According to GGA-PBEsol, ScCoF₆ in R3̄ (at the lattice parameters of TlCoF₆) has a net spin moment of 0.5 μB per atom.
According to r²SCAN, Lu2TeS in P63/mmc has an enthalpy of formation of -1.8 eV/atom.
At the PET-MAD-S 1.6 (machine-learned potential) level, Sc₂In₃AlN₆ in P3m1 ((0001) biaxial strain, ε = +2.4%) shows an elastic strain energy of 18.41 meV atom⁻¹ and an average in-plane stress (tensile positive) of 10.36 GPa.
At the HSEsol level, SrAg₂Pb₂ in P4/nmm shows a theoretical band gap of 0.0 eV.
At the r²SCAN level, ZnTaNbSb₃ in I2₁2₁2₁ shows a DOS within ~0.4 eV of E_F of 0.372 states/eV per atom.
At the LDA (VWN) level, Ta₃W₂Mo₃ in Immm (ε_[010] = +2.4%, uniaxial) shows a DOS within ~0.2 eV of E_F of 0.478 states/eV per atom.
According to r²SCAN, Pb₂MgSn₂Se₅ in R3̄m has an enthalpy of formation of -0.7 eV/atom.
According to GGA-PBEsol, Sc₂Pd₃Ag in P4mm has a theoretical band gap of 0.0 eV.
At the DFT-LDA level, Sc₅Co₄Sb in P4/mmm (spin polarisation off) shows a DOS within ~0.4 eV of E_F of 0.587 states/eV per atom.
At the evGW0@r²SCAN level, C₆H₃Cl₂NO₂ in P2₁/m (at 4 gigapascals) shows a theoretical lowest direct bandgap of 4.988 eV.
At the r²SCAN level, Ga₂ScAlO₆ in C2/m (at the lattice parameters of Lu₂ScAlO₆) shows a theoretical band gap of 1.4 eV.
According to GGA-PBEsol, HfNiGe in P21/m has a volume per atom of 15 Å3/atom.
At the GGA-PBEsol level, Cd₂Hg₂STe₃ in P3m1 ((0001) biaxial strain, ε = -0.5%) shows a volume per atom of 32 Å3/atom.
As measured, Ba3Nb2O8 (R-3m) at ambient pressure has a volume of 17.29 Å³/atom (diffraction). According to r²SCAN, palmierite-type Ba₃Nb₂O₈ (at 1.5 gigapascals) has a volume per atom of 17 Å3/atom.
According to HSE, CaSbO₃ in C2/m has an enthalpy of formation of -2.0 eV/atom.
At the DFT-LDA level, Ti₆NbAl₅ in P2/m (under +1.5% shear between [100] and [010]) shows a theoretical band gap of 0.0 eV.
At the DFT-LDA level, MgCd3S2TeSe in Pm shows a theoretical band gap of 0.6 eV.
According to DFT-LDA, Pt₂CuZn in Cmmm has a theoretical band gap of 0.0 eV.
According to r²SCAN+D3(BJ), CS₂ in Cmce has a lowest optical phonon frequency at Γ (imaginary shown as negative) of 38.65 1/cm.
At the r²SCAN level, Ti3TaCoAl5 in P4mm shows a volume per atom of 15 Å3/atom.
According to r²SCAN+rVV10, RbAgC₂ in P4₂/mmc (remark: doubtful: it relaxed to a cell whose proportions differ from the given one's by over 8%) has a theoretical lowest direct bandgap of 2.725 eV.
According to r²SCAN, Cu2CdO4 in I41/a (-1.5% biaxial strain in the (001) plane) has a volume per atom of 11 Å3/atom.
According to MS1, Ba2SrIn3Sn3H3 in R3 has a volume per atom of 26 Å3/atom.
According to r²SCAN, NbGe in Immm has a DOS within ~0.2 eV of E_F of 0.265 states/eV per atom and a mean magnitude of the group velocity on the Fermi surface of 3.509 10⁵ m/s.
According to r²SCAN, CaCuAl₄Ge₂ in R3̄m has a DOS within ~0.2 eV of E_F of 0.194 states/eV per atom.
According to r²SCAN, Zr2VAl3 in R-3m (spins alternating (0001) planes) has a DOS within ~0.4 eV of E_F of 0.482 states/eV per atom and a largest atomic spin magnetic moment of 2.100 Bohr magnetons.
In the lab, unstrained MnB (Cmcm) shows a saturation moment per atom of 0.77 μB (10 K, vibrating-sample magnetometry). At the GGA-PBEsol level, CrB-type MnB ((010) biaxial strain, ε = -1.6%) shows a net spin moment of 0.8 μB per atom.
According to HSE, In4PAsSb2 in Aem2 (at 1 GPa) has a theoretical band gap of 0.4 eV.
At the GW (G0W0@r²SCAN) level, Ba3As2Sb in P-62m (-2.4% biaxial strain in the (10-10) plane) shows a theoretical band gap of 1.1 eV.
At the r²SCAN level, In5P4As in R-3m shows a cell length a of 3.906 angstrom, a c of 48.09 angstrom, a ρ_calc of 6.059 g/cm3 and an average nearest-neighbor distance ⟨d_NN⟩ of 2.745 angstrom.
According to PBEsol+DMFT, LaCuO3 in R-3c has a maximum long-time d-shell magnetic moment in the paramagnetic phase of 0.101 Bohr magnetons, a largest instantaneous d-electron local moment of 0.941 Bohr magnetons and a quasiparticle mass enhancement factor m*/m_b of 1.323.
As measured, UPt2 (phase not stated) has a band gap of 0 eV (a metal, no gap). According to HSE, UPt₂ in Cmcm has a theoretical band gap of 0.0 eV.